Q: What does MS-B86bl give for the (11-20) surface of Bi2Sb2Te3 (R-3m) (6.6 Å film) (remark: doubtful: it includes the strain energy of another functional's geometry)?
A: The surface energy is 0.30 J m⁻².

Q: What does PET-OMat-S (machine-learned potential) give for Ca4In3 (R-3)?
A: The C44 is 14.24 GPa, the Poisson's ratio (Hill) is 0.302, the longitudinal sound speed in the polycrystalline material is 3.559 km/s, the transverse elastic wave velocity in the polycrystal is 1.895 km/s and the θD from elastic constants is 202.7 K.

Q: What does r²SCAN give for the CoCu2(110) surface (P2/m) (8.5 Å slab)?
A: The density of states N(E) averaged over approximately EF ± 0.2 eV is 0.516 states/eV per atom, the spin polarisation of the electronic states near the Fermi level is -40.72 % and the maximum spin magnetic moment on a single atom is 2.000 Bohr magnetons.

Task: estimate the Stillinger-Weber (force field) result for the zinc-blende cadmium(II) selenide(110) surface (10.8 Å slab).
Answer: surface energy 0.78 J m⁻²

Measurements on undoped Ga0.25Al0.75As (alloy, F-43m) find a band gap of 2.0 eV (300 K, indirect, Schottky barrier photoresponse).
Q: What does mBJ give for Si on the Al site (site 1 of 2) in ordered Ga0.25Al0.75As (I-42m) (1-in-15 replacement)?
A: The theoretical width of the largest electronic gap close to EF is 2.086 eV and the theoretical HOMO-LUMO gap is 0.000 eV.

Task: estimate the HSE result for Ta on the Ge site in A15 triniobium germanide (Pm-3n) (1-in-8 replacement).
Answer: density of states N(E) averaged over approximately EF ± 0.4 eV 0.755 states/eV per atom

Task: estimate the GGA-PBEsol result for CuZn2Al (I4/mmm).
Answer: C13 73.61 GPa, C33 168.9 GPa, C44 7.83 GPa, Poisson's ratio (Hill) 0.425, longitudinal sound speed in the polycrystalline material 4.355 km/s and transverse elastic wave velocity in the polycrystal 1.570 km/s

Task: estimate the HSE result for BaCo2B2 (I4/mmm).
Answer: density of states N(E) averaged over approximately EF ± 0.2 eV 0.220 states/eV per atom

Q: What does SOGGA give for WCoGe (Pnma) (remark: doubtful: it includes the strain energy of another functional's geometry)?
A: The E_form is -0.12 eV atom⁻¹.

Experimentally, undoped CuGeO3 (Pmma) has an optical gap of 3.5 eV (roughly, at an unstated temperature, from the absorption edge).
Q: What does GW (G0W0@HSE06) give for Bi on the Ge site in orthorhombic copper metagermanate (12.5% Bi-doped) (remark: not the ground state; doubtful)?
A: The theoretical width of the largest electronic gap close to EF is 2.480 eV.

Task: estimate the r2SCAN+SOC result for the neutral Pt vacancy (site 2 of 5) in MoPt12In3 (P4/mmm) (32-site supercell, all Δμ = 0 relative to the elemental phases).
Answer: ΔEf 1.30 eV

Task: estimate the LDA result for the (100) surface of AgAlS2 (Pna21) (13.2 Å film) (remark: doubtful: it includes the strain energy of another functional's geometry).
Answer: surface energy 0.59 J m⁻²

Q: What does HSE give for TiV5Co5Ir (Cm)?
A: The theoretical bandgap is 0.00 eV.

Task: estimate the HSE result for the YRh4Ga2Al(10-10) surface (R-3m) (6.2 Å slab).
Answer: theoretical bandgap 0.00 eV

Task: estimate the LDA result for Ga on the Sn site (7-fold site) in Co3Sn7 (Im-3m) (1-in-28 replacement) (remark: doubtful: it includes the strain energy of another functional's geometry).
Answer: substitutional energy -0.47 eV

Q: What does GGA-PBEsol give for a neutral Co vacancy (next to 6 Co and 6 Cu) in Co4NiCu3 (R-3m) (32-atom cell, from the pure elements)?
A: The ΔEf is 1.51 eV.

Task: estimate the GGA-PBEsol result for the (100) surface of InGaAs2 (P-4m2) (6.2 Å film).
Answer: electron affinity 4.72 eV

Task: estimate the PBEsol+DMFT result for the neutral Fe vacancy in LaTi2FeO6 (R3) (supercell size: 40 atoms).
Answer: largest paramagnetic-state d-shell local moment at long times 3.880 Bohr magnetons and instantaneous d-shell moment (maximum over sites) 3.899 Bohr magnetons

Task: estimate the GGA-PBEsol result for a (10-10) thin film of Mg5Cu (~9 Å slab cut parallel to {11-20} of the hexagonal parent structure, with Zn occupying the outermost Mg sites) (remark: doubtful).
Answer: density of states N(E) averaged over approximately EF ± 0.2 eV 0.443 states/eV per atom

Task: estimate the OFR2 result for a neutral Ru vacancy in Y2RuCoSi2 (P-4m2) (24-atom cell).
Answer: density of states N(E) averaged over approximately EF ± 0.4 eV 0.638 states/eV per atom

Task: estimate the HISS result for Ir4Rh2Co2Al7Ga (R-3m) (distant pair) (remark: doubtful: it includes the strain energy of another functional's geometry).
Answer: defect–defect interaction energy (negative if attractive) 0.006 eV

Measurements on SrZrO3 (Pnma) find a formation enthalpy of -422.6 kcal/mol (298 K).
Task: estimate the HSE result for SrZrO3 (strontium zirconium oxide) (C2/c).
Answer: E_form -3.31 eV atom⁻¹

Q: What does GGA-PBEsol give for Sc3RhGaAl2Sn2 (Amm2)?
A: The transverse elastic wave velocity in the polycrystal is 3.177 km/s and the θD from elastic constants is 393.1 K.

Q: What does GGA-PBEsol give for a neutral S-on-Pd antisite in PdAgS4 (P2/c) (supercell size: 24 atoms) (remark: doubtful: the cell's symmetry or starting geometry may have kept it from a lower structure)?
A: The density of states N(E) averaged over approximately EF ± 0.4 eV is 0.480 states/eV per atom.

Q: What does r2SCAN+D3(BJ)-ATM give for the (11-20) surface of BiGaO3 (R-3) (5.2 Å film)?
A: The ionization potential is 6.64 eV.

Q: What does r²SCAN give for the neutral H vacancy (6-fold site) in Rb3PtH5 (P4/mbm) (36-site supercell, all Δμ = 0 relative to the elemental phases)?
A: The ΔEf is 1.08 eV.

Q: What does HSE give for Ca substituting for Ba in BaHOI (Pnma) (1 in 8) (remark: doubtful: it includes the strain energy of another functional's geometry)?
A: The substitutional energy is 0.46 eV.

Q: What does HSE give for KAuHgS2 (P-1)?
A: The theoretical width of the largest electronic gap close to EF is 2.520 eV and the theoretical HOMO-LUMO gap is 2.520 eV.

Task: estimate the HSE result for the Ca2LaAu2(100) surface (P4/mbm) (11.8 Å slab).
Answer: theoretical bandgap 0.00 eV

Q: What does GGA-PBEsol give for the UHg2(10-10) surface (P6/mmm) (8.8 Å slab)?
A: The net magnetization is 1.20 μB/atom.

Q: What does PBEsol+DMFT give for Hf2RhAu3 (P4mm)?
A: The largest paramagnetic-state d-shell local moment at long times is 0.103 Bohr magnetons, the instantaneous d-shell moment (maximum over sites) is 1.197 Bohr magnetons and the quasiparticle mass enhancement is 1.049.

Task: estimate the GGA-PBEsol result for the Ge2Si2C(100) surface (Imm2) (5.4 Å slab) (remark: doubtful: the cells may differ in a second way, such as a distortion that only some of them made, so their differences needn't come from the stated change).
Answer: electron work function 4.74 eV